formula & symmetry & system & theory & remark & result & experiment \\
\hline
PtCdGa4Bi4 & C222 & at 4.5 GPa & PBE & - & density of states N(E) averaged over approximately E$_F$ ± 0.2 eV 0.450 states/eV per atom & - \\
Fe2CoNi3B6 & Amm2 & -0.75% biaxial strain in the (010) plane & SevenNet-l3i5 (machine-learned potential) & - & energy relative to the unstrained structure 0.978 meV/atom; average in-plane normal stress (+ tensile, − compressive) -2.625 GPa & - \\
C40 niobium disilicide & - & - & PET-OMat-S (machine-learned potential) & - & elastic stiffness constant C$_{44}$ 117.0 GPa & C44 145.3 GPa (single crystal, resonant ultrasound spectroscopy) \\
Nb$_4$KO$_5$F & P4/mmm & - & PBEsol & - & volume per atom 13.0 Å³ per atom & volume 13.15 Å³/atom (diffraction) \\
GaIn$_7$As$_6$Sb$_2$ & Pm & - & PBE+D3(BJ) & - & calculated band gap E$_g$ 0.00 eV & - \\
PdAu2Ag2Sb & P-4m2 & - & PET-MAD-S 1.6 (machine-learned potential) & without LO-TO splitting & top zone-centre optical mode 161 cm^-1 & - \\
AlBN$_2$ & P$\bar{6}$m2 & P = 1.5 GPa & PBE+D3 & - & electron effective mass m* 0.67 m0 & - \\
cubic strontium nickel molybdate & - & - & LDA+U & - & net magnetic moment μ 0.20 μ_B/atom & - \\
Ti7CrN8 & P-3m1 & - & PBE & - & density of states N(E) averaged over approximately E$_F$ ± 0.4 eV 0.461 states/eV per atom; spin polarization near the Fermi level -4.59 %; maximum site-projected spin moment 1.624 μB & - \\
GaAlAsBi & Pmm2 & +2% uniaxial strain along [001] & r²SCAN & - & energy relative to the unstrained structure 2.135 meV/atom; uniaxial tensile stress (negative in compression) 1.309 GPa & - \\
Pb2HfTiO6 & Pmm2 & - & r²SCAN & doubtful & electron effective mass m* 1.25 m0 & - \\
SnSi5C6 & C2 & at 10 GPa & r²SCAN & - & distance from tin to the furthest atom in its first coordination sphere 2.101 Å; (V − V$_0$)/V$_0$ -4.293 % & - \\